Crystal & Symmetry & System & Functional & Remark & Result & lab value \\
\hline
WMo & Cmmm & +4.5% biaxial strain in the (010) plane & EAM (force field) & without LO-TO splitting & top optical phonon 240 cm-1 & - \\
ZrSnPb2O6 & Fm-3m, no. 225 & - & PBE0@PBE & - & calculated band gap 4.35 eV & - \\
Co2Si2O7 & C2/c, no. 15 & - & PBE+U & - & volume 11.7 Å³/atom & - \\
V5CN4 & R-3m, no. 166 & +2% (11-20) biaxial strain & r2SCAN & - & density of states within about 0.2 eV of the Fermi level 0.760 states/eV per atom; energy relative to the unstrained cell 13.30 meV/atom; mean in-plane stress, positive in tension 11.78 GPa & - \\
NbVNa2O6 & Fm-3m, no. 225 & - & SevenNet-0 (machine-learned potential) & - & volume 11.8 Å³/atom & - \\
SnAg6Sb & Pmm2, no. 25 & +2% (001) biaxial strain & PBEsol & doubtful & energy relative to the unstrained cell 5.491 meV/atom & - \\
MgNiFe4O8 & R3m & - & BLYP & - & calculated band gap 0.00 eV & MgNiFe4O8 (alloy, Fd-3m): band gap 1.92 eV (nanostructure, UV-visible spectroscopy) \\
ordered Hg0.8Zn0.2S0.4Se0.6 & Imm2, no. 44 & - & PBEsol & - & energy of formation -0.29 eV/atom & - \\
GeSi3C3Sn & P3m1 & - & AM05 & doubtful: it includes the strain energy of another functional's geometry & energy of formation 0.37 eV/atom & - \\
cubic lanthanum manganese oxide & - & - & PBEsol & - & density 7.037 g/cm³; mean distance to the nearest neighbour 2.085 Å; lattice constant a 3.850 Å; mean distance from the Mn site to its 6 nearest neighbours 1.925 Å & LaMnO3 (distorted perovskite, pseudocubic): density 6.89 g/cm³ (calculated from crystal structure) \\
bismuth oxysulphide & I4/mmm, no. 139 & keeping the Bi2O2Se lattice & PBE+D3(BJ) & - & calculated smallest direct gap 1.561 eV & - \\
ordered Sn0.5Si0.5O2 & Cmmm, no. 65 & +0.75% (010) biaxial strain & MACE-MPA-0 (machine-learned potential) & - & volume 10.3 Å³/atom & - \\
AuPd & R-3m, no. 166 & +2.4% (10-10) biaxial strain & PBE & - & volume 17.0 Å³/atom & - \\
Bi2GaTl & P4/mmm, no. 123 & +1% (001) biaxial strain & LDA & doubtful & density of states within about 0.2 eV of the Fermi level 0.425 states/eV per atom; mean Fermi velocity 6.569 10⁵ m/s & - \\
moly disulfide & - & isolated sheet, ε_biax = -1% in plane & r2SCAN & - & work function 5.92 eV & - \\
ordered Ta0.5Nb0.5N & P-6m2, no. 187 & under uniaxial strain of +3% in the [11-20] direction & LDA & - & volume 10.7 Å³/atom & - \\
Sr2GaTaO6 & Fm-3m & +1% biaxial strain in the (110) plane & PBEsol & without LO-TO splitting & top optical phonon 844 cm-1 & - \\
SnZrSSe3 & - & isolated sheet, uniaxial strain of +3.6% parallel to the shortest primitive vector, no Poisson relaxation & HSE03 & doubtful: the gap is so narrow that the bands may be crossed or inverted & calculated smallest direct gap 0.581 eV & - \\
SnTi3O8 & Immm, no. 71 & - & r2SCAN & - & energy of formation -2.93 eV/atom & - \\
trilithium phosphide & P6/mmm, no. 191 & - & SevenNet-0 (machine-learned potential) & - & lowest optical phonon at the zone centre (negative if imaginary) 93.53 cm⁻¹ & - \\
MgCaSrBaSi2O8 & P3m1, no. 156 & uniaxial [0001] strain of +3%, laterally clamped & PBE0@PBE & - & calculated band gap 6.94 eV & - \\
AlBN2 & R3m, no. 160 & +2% (0001) biaxial strain & TPSS & - & energy relative to the unstrained cell 10.90 meV/atom; mean in-plane stress, positive in tension 10.41 GPa & - \\
FeNi & C2/m, no. 12 & +0.75% (100) biaxial strain & PET-OMat-S (machine-learned potential) & - & volume 11.4 Å³/atom & unstrained FeNi (P4/mmm): volume 11.49 Å³/atom (diffraction) \\
Ga2In4P3As3 & Cm, no. 8 & - & PET-MAD-S 1.6 (machine-learned potential) & - & energy of formation -0.39 eV/atom & - \\